Relaxed structures from a DFT study of Na on Bi's site in SrBi2Ta2O9 (Cmc21)

They can include metastable forms and reference structures, such as a clean host or a free molecule. Learned potentials proposed many of the starting structures, and made any amorphous part.

A periodic cell (Bi15NaO72Sr8Ta16, charge -2), relaxed in r2SCAN with forces of up to 0.22 eV/Å left:
112
Lattice="0 0 -11.1166 0 11.1055 -5.5583 12.5713 -2.7764 0" pbc="T T T"
O 10.477 8.402 -15.528
O 1.686 8.38 -15.393
O 6.28 8.385 -15.14
O 12.556 3.919 -14.079
O 8.627 4.562 -14.113
O 3.943 7.272 -14.132
Ta 10.468 4.18 -14.013
Ta 2.105 6.95 -14.015
Sr 0.009 9.741 -13.978
Bi 5.079 9.616 -13.618
Bi 5.024 3.973 -13.503
Bi 7.531 6.778 -13.542
O 10.491 8.233 -12.751
O 10.435 2.686 -12.748
O 2.062 5.47 -12.743
O 1.688 2.721 -12.607
O 10.88 5.488 -12.612
O 1.713 8.267 -12.614
O 6.37 2.78 -12.361
O 6.307 8.28 -12.371
O 6.25 5.511 -12.334
O 3.954 3.852 -11.372
O 8.628 6.605 -11.357
O 8.605 1.014 -11.294
O 12.541 1.623 -11.287
O 3.949 9.35 -11.276
O 0.006 9.952 -11.3
Sr 0.002 1.389 -11.19
Ta 10.462 1.382 -11.225
Ta 2.132 4.148 -11.233
Sr 0.01 6.925 -11.205
Ta 10.468 6.925 -11.232
Ta 2.114 9.707 -11.231
Bi 7.499 -1.18 -10.756
Na 5.076 1.56 -10.754
Bi 7.472 4.253 -10.772
Bi 5.049 7.144 -10.795
O 2.143 0.074 -9.951
O 10.425 2.863 -9.96
O 2.095 5.626 -9.963
O 10.487 8.402 -9.965
O 10.858 0.054 -9.833
O 1.731 2.828 -9.832
O 10.877 5.601 -9.841
O 1.687 8.374 -9.837
O 6.254 5.653 -9.588
O 6.305 8.431 -9.571
O 6.24 -0.008 -9.478
O 6.426 2.902 -9.424
O 3.943 7.299 -8.558
Ta 10.47 -1.381 -8.45
O 8.63 -1.068 -8.539
O 0.002 1.154 -8.529
O 12.564 3.902 -8.527
O 8.649 4.605 -8.49
Ta 2.105 6.953 -8.452
Ta 2.153 1.407 -8.448
O 3.958 1.782 -8.386
Sr 0.004 4.16 -8.424
Ta 10.472 4.181 -8.443
Sr 0.006 9.732 -8.431
Bi 7.448 1.261 -8.096
Bi 5.064 3.934 -8.067
Bi 7.534 6.739 -8.003
Bi 5.047 9.559 -7.987
O 2.104 -0.091 -7.181
O 10.442 2.685 -7.184
O 2.102 5.464 -7.184
O 10.462 8.233 -7.197
O 10.917 5.494 -7.051
O 1.69 8.267 -7.059
O 10.859 -0.062 -7.05
O 1.67 2.72 -7.05
O 6.233 -0.05 -6.766
O 6.294 2.679 -6.752
O 6.277 5.437 -6.801
O 6.283 8.212 -6.792
O 8.638 6.548 -5.792
O 3.939 9.291 -5.767
O 8.619 0.999 -5.695
Sr 0 1.372 -5.653
Ta 10.451 1.372 -5.671
O 12.558 1.631 -5.738
O 3.936 3.778 -5.74
Ta 2.102 4.143 -5.676
Ta 10.475 6.928 -5.679
Ta 2.11 9.71 -5.669
O 0.016 9.976 -5.744
Sr 0.006 6.918 -5.642
Bi 7.535 -1.163 -5.211
Bi 5.03 1.564 -5.231
Bi 7.518 4.311 -5.222
Bi 5.028 7.08 -5.226
O 2.104 0.08 -4.395
O 10.456 2.86 -4.403
O 2.084 5.628 -4.406
O 10.891 0.045 -4.276
O 1.683 2.824 -4.274
O 10.883 5.608 -4.282
O 6.243 0.091 -3.995
O 6.302 2.844 -4.013
O 6.281 5.633 -4.022
O 8.626 -1.046 -3.029
O 3.942 1.779 -2.979
Ta 10.463 -1.374 -2.897
O 0.005 1.142 -2.942
Ta 2.103 1.404 -2.887
Sr 12.567 1.399 -2.865
Bi 7.49 1.26 -2.383
O 2.129 -0.09 -1.625
O 10.849 -0.064 -1.493
O 6.268 -0.118 -1.245

A periodic cell (Bi15NaO72Sr8Ta16), relaxed in r2SCAN with forces of up to 0.24 eV/Å left:
112
Lattice="0 0 -11.1166 0 11.1055 -5.5583 12.5713 -2.7764 0" pbc="T T T"
O 10.321 8.445 -15.521
O 1.684 8.38 -15.416
O 6.282 8.365 -15.107
O 12.536 3.901 -14.139
O 8.61 4.569 -14.106
O 3.934 7.286 -14.095
Ta 10.469 4.186 -14.031
Ta 2.079 6.945 -14.032
Sr 0.006 9.747 -14.009
Bi 4.969 9.456 -13.557
Bi 7.549 6.743 -13.528
Bi 5.05 3.956 -13.429
O 10.433 2.702 -12.771
O 2.046 5.484 -12.751
O 10.366 8.288 -12.764
O 10.874 5.514 -12.653
O 1.67 8.283 -12.653
O 1.693 2.743 -12.633
O 6.386 2.763 -12.276
O 6.287 5.48 -12.309
O 6.291 8.217 -12.323
O 3.919 9.302 -11.353
O 8.614 0.987 -11.334
O 12.538 1.64 -11.304
O 3.953 3.873 -11.348
O 8.628 6.521 -11.33
Ta 10.471 6.95 -11.256
O 12.55 7.216 -11.341
Ta 2.095 9.717 -11.257
Sr 12.568 -1.365 -11.228
Ta 10.468 1.4 -11.24
Ta 2.123 4.162 -11.241
Sr 0.004 6.939 -11.232
Bi 7.475 -1.21 -10.764
Bi 7.603 4.273 -10.766
Bi 5.043 7.015 -10.764
Na 5.104 1.538 -10.704
O 10.401 2.887 -9.987
O 2.099 5.635 -9.965
O 10.449 8.412 -9.975
O 2.11 0.082 -9.949
O 10.884 0.068 -9.876
O 1.709 2.825 -9.853
O 10.9 5.627 -9.879
O 1.689 8.398 -9.861
O 6.267 5.525 -9.578
O 6.28 8.349 -9.559
O 6.226 -0.034 -9.419
O 6.73 2.726 -9.246
O 12.5 -1.628 -8.552
O 0.007 6.73 -8.593
Ta 10.512 -1.331 -8.464
O 8.651 -0.667 -8.479
Ta 2.172 1.428 -8.468
Sr 0.023 4.206 -8.473
Ta 10.512 4.229 -8.472
O 8.68 4.654 -8.508
Ta 2.089 6.98 -8.469
Sr 12.568 6.995 -8.454
O 3.944 7.293 -8.54
O 3.972 1.761 -8.44
Bi 7.319 1.066 -7.951
Bi 5.136 3.871 -8.012
Bi 7.573 6.682 -7.946
Bi 5.008 9.504 -7.914
O 2.079 -0.057 -7.192
O 10.578 2.749 -7.221
O 2.028 5.499 -7.184
O 10.481 8.266 -7.194
O 10.938 -0.027 -7.076
O 1.653 2.748 -7.085
O 10.927 5.544 -7.079
O 1.667 8.306 -7.082
O 6.285 5.383 -6.77
O 6.163 -0.169 -6.697
O 6.3 2.555 -6.698
O 6.296 8.199 -6.74
O 8.606 1.149 -6.183
O 3.958 3.815 -5.835
O 8.631 6.526 -5.829
O 3.921 9.316 -5.784
Sr 0.003 1.4 -5.657
Ta 10.501 1.416 -5.739
O 12.515 1.636 -5.679
Ta 2.134 4.157 -5.708
Sr 12.57 4.167 -5.676
Ta 10.469 6.955 -5.677
O 12.546 7.227 -5.692
Ta 2.09 9.723 -5.672
Bi 5.049 7.033 -5.201
Bi 7.471 -1.33 -5.123
Bi 4.996 1.49 -5.09
Bi 7.559 4.276 -5.133
O 2.114 0.079 -4.405
O 10.346 2.873 -4.448
O 2.115 5.629 -4.422
O 10.698 0.076 -4.331
O 1.73 2.837 -4.31
O 10.855 5.621 -4.301
O 6.247 0.043 -3.965
O 6.299 2.821 -3.973
O 6.292 5.621 -3.994
O 12.554 -1.567 -3.023
O 8.566 -1.112 -2.962
O 3.946 1.742 -2.962
Ta 10.42 -1.363 -2.905
Ta 2.087 1.414 -2.9
Sr 12.553 1.38 -2.896
Bi 7.496 1.235 -2.287
O 2.052 -0.062 -1.626
O 10.846 -0.037 -1.54
O 6.239 -0.139 -1.172

A periodic cell (Bi15NaO72Sr8Ta16, charge +2), relaxed in r2SCAN with forces of up to 0.37 eV/Å left:
112
Lattice="0 0 -11.1166 0 11.1055 -5.5583 12.5713 -2.7764 0" pbc="T T T"
O 10.444 8.389 -15.474
O 1.732 8.388 -15.367
O 6.298 8.357 -15.106
O 8.638 4.56 -14.117
O 3.98 7.257 -14.109
Ta 10.475 4.184 -13.996
O 0.03 6.702 -14.034
Ta 2.128 6.962 -13.983
Sr 0.019 9.725 -13.967
Bi 7.56 6.847 -13.653
Bi 5.093 9.589 -13.576
O 10.485 2.704 -12.695
O 2.196 5.444 -12.736
O 10.469 8.269 -12.696
O 1.776 2.717 -12.587
O 10.866 5.507 -12.606
O 1.747 8.272 -12.577
O 6.312 5.519 -12.477
O 6.368 8.281 -12.334
O 5.95 2.85 -12.215
O 4.118 4.052 -11.406
O 8.591 0.997 -11.273
O 0.086 4.394 -11.267
O 8.633 6.476 -11.309
O 12.531 7.169 -11.26
Sr 0.033 1.37 -11.182
Ta 10.41 1.369 -11.216
Ta 1.996 4.178 -11.215
Sr 12.564 4.185 -11.192
Ta 10.539 6.947 -11.205
O 3.99 9.377 -11.203
Ta 2.158 9.698 -11.198
O 5.038 3 -11.048
Bi 7.644 4.601 -10.891
Na 4.589 0.709 -10.786
Bi 5.019 7.13 -10.767
Bi 7.502 -1.208 -10.736
O 2.135 5.647 -9.969
O 2.229 0.094 -9.939
O 10.525 2.833 -9.935
O 10.392 8.408 -9.909
O 10.891 0.054 -9.843
O 1.867 2.835 -9.824
O 10.884 5.6 -9.825
O 1.691 8.385 -9.821
O 6.284 5.634 -9.626
O 6.325 8.398 -9.542
O 6.268 -0.042 -9.42
O 8.627 4.537 -8.618
O 3.968 7.316 -8.582
O 0.02 1.156 -8.542
O 0.025 6.703 -8.483
Ta 10.533 -1.371 -8.434
O 8.67 -0.954 -8.432
Ta 2.187 1.399 -8.398
Sr 0.012 4.178 -8.419
Ta 10.471 4.18 -8.44
Ta 2.106 6.958 -8.439
Sr 0.023 9.729 -8.399
O 3.997 1.752 -8.275
Bi 7.503 6.73 -7.97
Bi 5.007 9.491 -7.987
Bi 7.615 1.072 -7.944
Bi 4.889 3.938 -7.762
O 10.457 2.712 -7.154
O 2.168 5.452 -7.199
O 2.074 -0.1 -7.148
O 10.941 -0.032 -7.05
O 10.866 5.516 -7.054
O 10.451 8.28 -7.139
O 1.678 2.727 -7.04
O 1.749 8.273 -7.035
O 6.335 2.685 -6.793
O 6.239 5.446 -6.753
O 6.276 8.201 -6.772
O 6.307 -0.12 -6.706
O 8.639 0.977 -5.82
O 3.957 3.812 -5.798
Ta 10.478 1.372 -5.667
Ta 2.032 4.17 -5.656
O 0.026 4.45 -5.741
O 8.618 6.533 -5.741
Ta 10.456 6.93 -5.654
O 3.976 9.362 -5.74
O 0.03 9.964 -5.71
Sr 0.027 1.366 -5.637
Sr 0.001 6.968 -5.632
Ta 2.106 9.709 -5.644
Bi 7.557 -1.286 -5.221
Bi 5.069 1.509 -5.172
Bi 7.583 4.311 -5.23
Bi 4.986 7.126 -5.234
O 2.058 0.073 -4.373
O 10.478 2.824 -4.364
O 2.118 5.634 -4.393
O 10.904 0.047 -4.286
O 1.699 2.839 -4.269
O 10.892 5.593 -4.276
O 6.308 0.061 -3.991
O 6.295 2.91 -3.971
O 6.288 5.641 -4.044
O 3.961 1.762 -3.079
O 12.557 -1.607 -2.918
Ta 10.517 -1.357 -2.862
O 8.658 -0.832 -2.898
Ta 2.144 1.406 -2.881
Sr -0.001 4.189 -2.871
Bi 5.001 4.204 -2.671
Bi 7.521 1.04 -2.39
O 2.151 -0.068 -1.599
O 10.915 -0.014 -1.469
O 6.25 -0.177 -1.202

A periodic cell (Bi15NaO72Sr8Ta16, charge +4), relaxed in r2SCAN with forces of up to 0.28 eV/Å left:
112
Lattice="0 0 -11.1166 0 11.1055 -5.5583 12.5713 -2.7764 0" pbc="T T T"
O 1.674 8.362 -15.45
O 10.518 8.369 -15.507
O 6.186 8.842 -15.18
O 0.049 6.67 -14.114
Sr 12.537 6.929 -14.058
O 3.949 7.647 -14.088
Ta 10.477 4.158 -14.008
O 8.643 4.61 -14.043
Ta 2.048 6.976 -14.02
Bi 5.102 4.014 -13.454
Bi 7.678 6.702 -13.448
Bi 5.08 9.495 -13.377
O 10.456 2.66 -12.761
O 2.176 5.486 -12.767
O 10.302 8.195 -12.76
O 10.966 5.48 -12.665
O 1.721 2.708 -12.648
O 1.642 8.262 -12.63
O 6.351 8.213 -12.295
O 6.663 2.958 -12.248
O 6.273 5.535 -12.205
O 3.954 9.395 -11.511
O 4.005 3.786 -11.399
O 8.687 0.842 -11.33
Sr 0.01 1.347 -11.278
Ta 2.183 4.131 -11.26
O 0.036 4.337 -11.329
O 8.659 6.17 -11.325
O 12.549 7.229 -11.317
Ta 2.026 9.72 -11.266
Ta 10.553 1.319 -11.244
Sr 0.042 6.854 -11.231
Ta 10.513 6.878 -11.25
Bi 7.742 -1.369 -11.01
Na 5.069 1.642 -10.923
Bi 7.319 4.374 -10.662
Bi 4.963 7.168 -10.681
O 2.004 0.061 -10.009
O 10.534 2.775 -9.99
O 2.128 5.606 -9.97
O 10.362 8.332 -9.977
O 10.927 -0.027 -9.866
O 10.972 5.568 -9.895
O 1.735 8.364 -9.892
O 1.813 2.786 -9.848
O 6.146 5.679 -9.48
O 6.288 8.441 -9.517
O 6.396 2.934 -9.442
O 4.681 0.267 -9.004
O 8.638 4.492 -8.937
O 8.557 -0.986 -8.728
Ta 10.356 -1.379 -8.476
Ta 1.924 1.342 -8.48
O 12.539 3.903 -8.521
Ta 10.527 4.143 -8.526
Sr 0.028 4.152 -8.458
Ta 2.13 6.942 -8.461
O 3.958 7.365 -8.528
O 0.005 1.147 -8.449
Sr 0.002 9.713 -8.44
O 4.061 1.34 -8.346
Bi 5.126 4.022 -7.926
Bi 7.536 6.837 -7.929
Bi 5.037 9.655 -7.92
Bi 7.626 1.314 -7.778
O 2.051 -0.158 -7.256
O 10.378 2.68 -7.235
O 2.127 5.458 -7.198
O 10.467 8.244 -7.193
O 10.808 -0.084 -7.101
O 1.853 2.694 -7.093
O 10.71 5.47 -7.117
O 1.664 8.251 -7.105
O 6.31 -0.136 -6.779
O 6.301 5.463 -6.784
O 6.338 8.284 -6.756
O 6.382 2.716 -6.68
O 3.909 9.282 -5.851
O 8.605 1.048 -5.824
O 12.556 1.588 -5.791
O 8.572 6.707 -5.762
O 12.537 7.118 -5.82
Sr 0.003 1.434 -5.661
Ta 10.512 1.387 -5.694
O 4.018 3.808 -5.709
Sr 12.561 4.148 -5.695
Ta 2.19 4.162 -5.675
Ta 10.461 6.912 -5.688
Ta 2.064 9.692 -5.715
Bi 7.572 -1.2 -5.074
Bi 5.055 1.601 -5.082
Bi 7.513 4.412 -5.111
Bi 4.979 7.288 -5.112
O 2.15 0.075 -4.448
O 10.466 2.835 -4.41
O 2.205 5.649 -4.411
O 10.806 0.018 -4.334
O 1.725 2.827 -4.313
O 10.848 5.553 -4.332
O 6.306 0.113 -3.919
O 6.338 2.915 -3.925
O 6.297 5.787 -3.9
O 12.563 -1.645 -3.036
O 3.992 1.775 -2.96
Ta 10.499 -1.407 -2.918
O 8.615 -1.021 -2.9
Ta 2.132 1.407 -2.914
Sr 0.022 4.14 -2.897
Bi 7.661 1.2 -2.279
O 2.097 -0.099 -1.677
O 10.913 -0.082 -1.555
O 6.329 -0.083 -1.071

A periodic cell (Bi15NaO72Sr8Ta16, charge -1, atomic moments summing to 0.9 μB), relaxed in r2SCAN with forces of up to 0.13 eV/Å left:
112
Lattice="0 0 -11.1166 0 11.1055 -5.5583 12.5713 -2.7764 0" pbc="T T T"
O 10.388 8.423 -15.526
O 1.684 8.376 -15.407
O 6.282 8.367 -15.124
O 12.538 3.909 -14.114
O 8.613 4.568 -14.106
O 3.936 7.281 -14.109
Ta 10.463 4.181 -14.019
Ta 2.092 6.947 -14.023
Sr 0.005 9.74 -13.994
Bi 5.022 9.534 -13.592
Bi 5.033 3.961 -13.47
Bi 7.538 6.754 -13.537
O 10.432 2.69 -12.761
O 10.441 8.253 -12.762
O 2.045 5.483 -12.74
O 1.688 2.735 -12.623
O 10.874 5.498 -12.63
O 1.682 8.278 -12.636
O 6.377 2.769 -12.324
O 6.261 5.497 -12.325
O 6.302 8.256 -12.346
O 3.952 3.864 -11.364
O 8.623 6.58 -11.351
O 8.603 1 -11.316
O 12.536 1.631 -11.29
O 12.562 7.195 -11.316
O 3.932 9.329 -11.329
Sr 12.569 -1.377 -11.212
Ta 10.461 1.389 -11.231
Ta 2.126 4.154 -11.237
Sr 0.005 6.931 -11.22
Ta 10.465 6.937 -11.244
Ta 2.103 9.711 -11.246
Bi 7.481 -1.199 -10.761
Bi 7.527 4.258 -10.768
Bi 5.045 7.077 -10.783
Na 5.094 1.546 -10.73
O 10.404 2.873 -9.974
O 2.098 5.625 -9.957
O 10.467 8.408 -9.97
O 2.133 0.071 -9.944
O 10.864 0.06 -9.853
O 10.882 5.613 -9.859
O 1.688 8.382 -9.852
O 1.716 2.823 -9.846
O 6.256 5.602 -9.584
O 6.283 8.4 -9.572
O 6.226 -0.034 -9.452
O 6.52 2.849 -9.367
O 12.565 3.926 -8.565
O 12.541 -1.629 -8.548
Ta 10.497 -1.36 -8.455
O 8.64 -0.886 -8.48
Ta 2.157 1.419 -8.458
Sr 0.01 4.183 -8.45
Ta 10.486 4.204 -8.459
O 8.655 4.624 -8.496
Ta 2.093 6.967 -8.46
O 3.939 7.3 -8.547
O 3.959 1.783 -8.409
Sr -0.001 9.755 -8.446
Bi 7.408 1.14 -8.006
Bi 5.087 3.907 -8.034
Bi 7.556 6.712 -7.973
Bi 5.03 9.529 -7.95
O 2.086 -0.068 -7.181
O 10.505 2.712 -7.206
O 2.054 5.489 -7.177
O 10.481 8.247 -7.198
O 10.908 -0.046 -7.065
O 1.656 2.738 -7.069
O 10.922 5.515 -7.066
O 1.669 8.291 -7.074
O 6.278 5.412 -6.786
O 6.288 8.202 -6.768
O 6.188 -0.107 -6.733
O 6.3 2.629 -6.726
O 8.607 1.05 -5.955
O 3.944 3.804 -5.788
O 8.633 6.541 -5.827
O 3.928 9.3 -5.787
Sr 0.002 1.384 -5.651
Ta 10.475 1.393 -5.706
O 12.536 1.633 -5.701
Ta 2.114 4.149 -5.691
Sr 0.001 6.928 -5.658
Ta 10.471 6.939 -5.678
O 12.561 7.212 -5.707
Ta 2.1 9.715 -5.67
Bi 7.491 -1.258 -5.181
Bi 5.019 1.523 -5.166
Bi 7.534 4.284 -5.183
Bi 5.045 7.047 -5.218
O 2.108 0.072 -4.393
O 10.388 2.863 -4.426
O 2.099 5.625 -4.408
O 10.788 0.062 -4.3
O 1.708 2.827 -4.293
O 10.86 5.612 -4.292
O 6.25 0.072 -3.988
O 6.302 2.831 -3.995
O 6.285 5.62 -4.013
O 12.564 -1.595 -2.989
O 8.593 -1.081 -2.989
O 3.945 1.758 -2.971
Ta 10.437 -1.371 -2.899
Ta 2.097 1.409 -2.894
Sr 12.559 1.386 -2.882
Bi 7.496 1.239 -2.334
O 2.08 -0.072 -1.619
O 10.847 -0.052 -1.514
O 6.253 -0.131 -1.211

A periodic cell (Bi15NaO72Sr8Ta16, charge +1, atomic moments summing to 0.8 μB), relaxed in r2SCAN with forces of up to 0.17 eV/Å left:
112
Lattice="0 0 -11.1166 0 11.1055 -5.5583 12.5713 -2.7764 0" pbc="T T T"
O 10.425 8.433 -15.509
O 1.723 8.395 -15.38
O 6.273 8.342 -15.087
O 12.533 3.958 -14.095
O 8.619 4.577 -14.149
Ta 10.469 4.187 -14.002
Ta 2.101 6.975 -13.983
O 3.952 7.221 -14.048
Sr 0.01 9.738 -13.981
Bi 7.52 6.828 -13.655
Bi 4.945 4.153 -13.553
Bi 5.077 9.579 -13.594
O 10.424 2.681 -12.753
O 1.984 5.495 -12.737
O 10.48 8.239 -12.743
O 1.674 2.731 -12.611
O 10.838 5.49 -12.59
O 1.7 8.303 -12.599
O 6.347 5.447 -12.399
O 6.111 2.563 -12.331
O 6.325 8.25 -12.331
O 3.927 3.974 -11.485
O 8.644 0.888 -11.36
O 12.528 1.626 -11.263
O 8.623 6.621 -11.273
O 12.549 7.192 -11.271
Sr 0.019 1.398 -11.166
Ta 10.479 1.393 -11.213
Ta 2.113 4.166 -11.23
Sr 0.002 6.935 -11.2
Ta 10.558 6.969 -11.215
O 3.97 9.321 -11.222
Ta 2.156 9.714 -11.21
O 6.3 2.731 -11.019
Bi 7.783 4.673 -10.773
Bi 7.507 -1.201 -10.743
Na 4.654 1.006 -10.74
Bi 5.022 7.107 -10.736
O 10.417 2.873 -9.962
O 2.076 5.643 -9.953
O 10.446 8.443 -9.961
O 2.188 0.098 -9.942
O 10.85 0.064 -9.815
O 1.758 2.833 -9.832
O 10.856 5.616 -9.83
O 1.674 8.392 -9.831
O 6.323 5.649 -9.576
O 6.297 8.404 -9.536
O 6.254 -0.058 -9.419
O 8.625 4.582 -8.557
O 3.95 7.305 -8.571
O 0.002 1.15 -8.531
O 12.547 3.938 -8.51
Ta 2.096 6.972 -8.455
Ta 10.518 -1.36 -8.43
O 8.651 -0.963 -8.383
Ta 2.168 1.426 -8.423
O 3.981 1.793 -8.415
Sr 0.015 4.182 -8.448
Ta 10.485 4.183 -8.423
Sr 0.01 9.725 -8.396
Bi 5.019 9.532 -7.961
Bi 7.586 1.052 -7.938
Bi 7.52 6.754 -7.903
Bi 4.914 3.957 -7.774
O 2.102 -0.073 -7.151
O 10.446 2.684 -7.19
O 2.108 5.487 -7.19
O 10.468 8.244 -7.187
O 1.675 2.743 -7.053
O 1.712 8.288 -7.051
O 10.937 -0.043 -7.036
O 10.862 5.505 -7.035
O 6.307 2.666 -6.795
O 6.271 -0.129 -6.705
O 6.213 5.471 -6.719
O 6.247 8.201 -6.749
O 8.627 0.968 -5.82
O 3.934 3.849 -5.842
O 3.957 9.366 -5.761
Ta 10.464 1.374 -5.668
Ta 2.02 4.186 -5.66
O 0.013 4.45 -5.739
O 8.608 6.57 -5.743
Ta 2.102 9.722 -5.653
O 0.009 9.978 -5.711
Sr 0.033 1.386 -5.644
Sr 12.563 4.199 -5.627
Ta 10.451 6.946 -5.648
Bi 7.526 -1.326 -5.237
Bi 4.998 7.08 -5.215
Bi 5.071 1.526 -5.119
Bi 7.548 4.292 -5.141
O 2.111 0.086 -4.379
O 10.434 2.861 -4.413
O 2.104 5.645 -4.391
O 10.89 0.076 -4.273
O 1.708 2.847 -4.277
O 10.866 5.631 -4.27
O 6.31 0.047 -3.996
O 6.284 2.892 -3.951
O 6.258 5.649 -4.006
O 12.57 -1.63 -2.971
O 3.951 1.808 -2.981
Ta 10.538 -1.369 -2.869
O 8.652 -0.954 -2.946
Ta 2.12 1.42 -2.875
Sr 12.564 1.431 -2.842
Bi 7.664 0.98 -2.421
O 2.123 -0.056 -1.603
O 10.908 -0.056 -1.492
O 6.312 -0.196 -1.233

A periodic cell (Bi15NaO72Sr8Ta16, charge +3, atomic moments summing to 0.9 μB), relaxed in r2SCAN with forces of up to 0.33 eV/Å left:
112
Lattice="0 0 -11.1166 0 11.1055 -5.5583 12.5713 -2.7764 0" pbc="T T T"
O 10.451 8.392 -15.48
O 1.752 8.383 -15.368
O 6.297 8.338 -15.114
O 8.648 4.583 -14.181
O 3.994 7.174 -14.101
Ta 10.479 4.185 -14
O 0.017 6.715 -14.031
Ta 2.128 6.962 -13.977
Sr 0.03 9.729 -13.973
Bi 7.576 6.831 -13.664
Bi 5.111 9.562 -13.577
O 10.448 2.702 -12.702
O 2.142 5.46 -12.719
O 10.463 8.271 -12.701
O 1.788 2.735 -12.579
O 10.849 5.51 -12.606
O 1.762 8.289 -12.583
O 6.361 5.428 -12.52
O 6.376 8.248 -12.332
O 5.785 2.788 -11.997
O 4.1 4.121 -11.365
O 8.566 0.985 -11.263
O 0.032 4.417 -11.262
O 8.632 6.512 -11.295
O 12.541 7.172 -11.274
Sr 0.022 1.36 -11.179
Ta 10.377 1.374 -11.211
Ta 1.904 4.191 -11.212
Sr 12.562 4.214 -11.202
Ta 10.567 6.962 -11.208
O 4.003 9.354 -11.188
Ta 2.178 9.704 -11.195
O 4.804 2.966 -11.089
Na 4.577 0.614 -10.751
Bi 7.746 4.624 -10.826
Bi 7.509 -1.216 -10.735
Bi 5.02 7.13 -10.74
O 2.119 5.649 -9.962
O 2.226 0.091 -9.935
O 10.493 2.844 -9.945
O 10.425 8.414 -9.911
O 10.884 0.062 -9.843
O 1.833 2.84 -9.826
O 10.889 5.605 -9.831
O 1.687 8.389 -9.824
O 6.306 5.62 -9.633
O 6.324 8.396 -9.543
O 6.266 -0.065 -9.413
O 8.643 4.565 -8.638
O 3.971 7.314 -8.594
O 0.018 1.162 -8.532
O 0.013 6.702 -8.493
Ta 10.537 -1.368 -8.439
O 8.668 -0.958 -8.433
Ta 2.197 1.405 -8.402
Sr 0.004 4.17 -8.396
Ta 10.502 4.18 -8.436
Ta 2.11 6.963 -8.442
Sr 0.031 9.736 -8.399
O 4.006 1.763 -8.326
Bi 7.515 6.751 -7.972
Bi 5.019 9.53 -8.001
Bi 7.606 1.045 -7.94
Bi 4.893 3.95 -7.722
O 10.452 2.71 -7.158
O 2.162 5.47 -7.187
O 2.096 -0.085 -7.138
O 10.875 5.515 -7.052
O 10.467 8.274 -7.138
O 10.931 -0.033 -7.047
O 1.702 2.735 -7.04
O 1.745 8.278 -7.042
O 6.337 2.68 -6.776
O 6.253 5.463 -6.761
O 6.275 8.219 -6.784
O 6.301 -0.143 -6.706
O 8.627 0.974 -5.811
O 3.968 3.843 -5.763
O 3.98 9.362 -5.752
Ta 10.465 1.365 -5.667
Ta 2.029 4.174 -5.652
O 0.029 4.436 -5.742
O 8.62 6.522 -5.74
O 0.039 9.963 -5.71
Sr 0.041 1.378 -5.644
Ta 10.457 6.924 -5.649
Sr 0.009 6.963 -5.626
Ta 2.097 9.709 -5.649
Bi 7.557 -1.329 -5.255
Bi 7.608 4.303 -5.256
Bi 4.979 7.16 -5.277
Bi 5.084 1.511 -5.151
O 2.069 0.076 -4.363
O 10.484 2.825 -4.372
O 2.1 5.625 -4.376
O 10.898 0.05 -4.284
O 1.712 2.837 -4.262
O 10.91 5.6 -4.28
O 6.284 5.645 -4.082
O 6.334 0.05 -4.01
O 6.297 2.936 -3.957
O 3.985 1.753 -3.052
O 12.561 -1.593 -2.905
Ta 10.552 -1.366 -2.857
O 8.662 -0.878 -2.904
Ta 2.17 1.412 -2.88
Sr 12.559 1.422 -2.895
Bi 5.035 4.329 -2.788
Bi 7.604 0.975 -2.438
O 2.157 -0.055 -1.591
O 10.899 -0.007 -1.469
O 6.275 -0.165 -1.222
